First-principles data

Within DFT (PBEsol), NbWO4 (Pmn21) is found to have a volume of 11 Å³ per atom.

Within DFT-LDA, H4NF (P63mc) is found to have a volume of 10 Å³ per atom. Experimentally, it has a volume of 10.17 Å³/atom (diffraction).

Ga1 In1 O6 Y2 (No. 187) was studied in MACE-MPA-0 (machine-learned potential), where its volume equals 14 Å³ per atom.

Mo5 Ta3 (No. 47) was studied in MS2, where its volume equals 16 Å³ per atom.

Within DFT (PBEsol), SiCO4 (C2221) (-1.2% uniaxial strain along [001]) is found to have a volume of 10 Å³ per atom.

Within DFT (PBEsol), Fe3 Ga1 O1 (No. 221) is found to have a volume of 11 Å³ per atom.

Ge4 Ni1 Pd2 Pt1 (No. 6) ((001) biaxial strain, ε = -2.4%) was studied in DFT-LDA, where its volume equals 15 Å³ per atom.

cubic CsPbBr3 (Pm-3m) was studied in revPBE+D3(BJ), where its volume equals 42 Å³ per atom. Measurements on CsPbBr3 (Pm-3m) find a volume of 40.45 Å³/atom (diffraction).